rev-vdW-DF2 predicts that ReIr5 (Cmmm) has a computed bandgap energy of 0.00 eV.

PBEsol+DMFT gives orthorhombic Cr₂InB₂ (Cmmm) a computed bandgap energy of 0.00 eV.

DFT (PBEsol) predicts that orthorhombic Cs₂CuAuO₄ (Amm2) has a computed bandgap energy of 0.68 eV.

DFT (PBEsol) gives Hf3BN2 (Immm) (-0.75% biaxial strain in the (001) plane) a computed bandgap energy of 0.00 eV.

HSE06 hybrid DFT predicts that rhombohedral ScAgSeTe (R3̄m) (pressure: 1.5 GPa) has a computed bandgap energy of 1.75 eV.

HSE06 hybrid DFT gives beta-beryllium oxide a computed bandgap energy of 9.15 eV. In experiments on BeO (wurtzite, P63mc), the band gap is 10.6 eV.

HSEsol predicts that 2H-tungsten diselenide (ε_[112̄0] = -1.5%, uniaxial) has a computed bandgap energy of 1.44 eV. When unstrained WSe2 (P63/mmc) is measured, the band gap is 1.35 eV (295 K, optical absorption and photoresponse).

DFT (PBEsol) gives rhombohedral Pt₃S₈ (R3̄) a computed bandgap energy of 0.00 eV.

HSE12s predicts that trigonal Ge₂S₃Te (P3m1) has a computed bandgap energy of 0.00 eV.

r2SCAN meta-GGA predicts that TaMo2S5Se (P3m1) has a computed bandgap energy of 0.00 eV.

WC gives MgMo2Se4 (Fd-3m) (remark: not the ground state) a computed bandgap energy of 0.00 eV.

SOGGA gives hexagonal Nb₄B₂SnSe (P6̄m2) (constrained to the Nb₄B₂SnS lattice) a computed bandgap energy of 0.00 eV.